hybrid DFT (HSE06) predicts that monoclinic In4Ga2P3As3 (Cm) (+3% (001) biaxial strain) (remark: doubtful: the step to a band edge, which was taken from another method's bands, may not hold here) has a calculated band gap of 0.6 eV.

PW91 gives rutile stannic oxide (P42/mnm) (+3% (001) biaxial strain) (remark: without LO-TO splitting) a highest Γ-point phonon frequency of 656 cm-1. Measurements on unstrained SnO2 (rutile (cassiterite), P42/mnm) find a highest zone-centre phonon of 773 cm⁻¹ (Raman).

DFT (PBEsol) gives orthorhombic Nb5V2C3N4 (Imm2) ((001) plane strained biaxially by +2.4%, remaining dimensions unchanged) a density of states within about 0.4 eV of the Fermi energy of 0.578 states/eV per atom, a ΔE vs. the undeformed cell of 25.74 meV/atom and an average of the two in-plane principal stresses (tension taken as positive) of 16.38 GPa.

hybrid DFT (HSE06) predicts that a two-dimensional (2D) nanosheet of ScAsSe2Te (remark: doubtful) has an EA of 4.9 eV.

DFT-LDA predicts that a two-dimensional (2D) nanosheet of indium(II) selenide (InSe) (biaxial in-plane strain ε = +3%) (remark: without LO-TO splitting) has a highest Γ-point phonon frequency of 223 cm-1.

DFT (PBE) predicts that tetragonal Ba2ZrPbO6 (P4/mmm) has a V/N of 16 Å³/atom.

DFT (PBE) gives CoAu2Cu3 (P2/m) (+1% biaxial strain in the (001) plane) a V/N of 14 Å³/atom.

PBE+U predicts that trigonal Cs2Sb2Ni2O7 (P-3m1) has a maximum local spin moment of 2.040 Bohr magnetons.